DFT results

1. LuO$_6$Sr$_2$W (C2/m), [100], [010] shear strain component = +4.5%: hybrid DFT (HSE06) density of states within about 0.2 eV of the Fermi energy 0.313 states/eV per atom, ΔE vs. the undeformed cell 3.371 meV atom⁻¹, shear stress 1.918 GPa
2. CdIn2SiO6 (R3), +2.25% biaxial strain in the (0001) plane: DFT-PBEsol (remark: without LO-TO splitting) highest optical phonon frequency at Γ 650 cm⁻¹
3. CsI (caesium iodide) (P6$_3$/mmc): hybrid DFT (HSE06) calculated bandgap energy 4.59 eV; vs experimental value: CsI (Pm-3m): band gap = 6.1 eV (300 K, Tl-activated scintillator)
4. Cd$_2$Hg$_3$Te$_6$Zn (P3m1): TASK directional harmonic mean hole mass ⟨1/m$_h$*⟩⁻¹ 0.141 m_e
5. NaTaF6 (Fm-3m): hybrid DFT (HSE06) (remark: without LO-TO splitting) highest optical phonon frequency at Γ 714 cm⁻¹
6. MnRh4 (I4/m): r2SCAN+SOC (remark: not the ground state) density of states within about 0.2 eV of the Fermi energy 0.988 states/eV per atom, largest local spin magnetic moment μ$_{spin}$ 3.801 Bohr magnetons, maximum absolute local orbital moment 0.023 Bohr magnetons
7. Cu$_2$FePd (P4mm): DFT (LDA) density of states within about 0.2 eV of the Fermi energy 0.670 states/eV per atom, mean magnitude of the group velocity on the Fermi surface 3.998 10⁵ m/s, spin polarization near the Fermi level -47.42 %, largest local spin magnetic moment μ$_{spin}$ 2.679 Bohr magnetons
8. cubic boron nitride, +1% uniaxial deformation along [001]: r2SCAN+D3(BJ) calculated direct band gap 9.523 eV; vs experimental value: BN (hexagonal (layered), P63/mmc): smallest direct gap = 6.42 eV (film, 300 K, photocurrent excitation spectroscopy)
9. CMg$_2$NTi$_4$ (P-3m1): DFT-PBEsol density of states within about 0.2 eV of the Fermi energy 0.709 states/eV per atom, G$_H$ 61.76 GPa, isotropic Young's modulus in the Voigt–Reuss–Hill (VRH) scheme 155.5 GPa, elastic constant C$_{11}$ 246.9 GPa, elastic constant C$_{12}$ 74.85 GPa, elastic constant C$_{13}$ 33.88 GPa
10. BaSbO3 (R-3): hybrid DFT (HSE06) (remark: without LO-TO splitting) highest optical phonon frequency at Γ 646 cm⁻¹; vs experimental value: BaSbO3 (breathing-distorted cubic perovskite, Fm-3m): highest zone-centre phonon = 672 cm⁻¹ (powder, Raman scattering)
11. ZnGa2SnN4 (I-4): hybrid DFT (HSE06) atomic volume 12.4 A^3/atom
12. As$_2$BiScSe$_4$Te$_2$ (Cm): DFT (LDA) (remark: doubtful: it includes the strain energy of another functional's geometry) E$_{mix}$ (ref. ScAs$_3$Se$_4$Te$_2$ and ScBi$_3$Se$_4$Te$_2$, both Cm) -8.808 meV atom⁻¹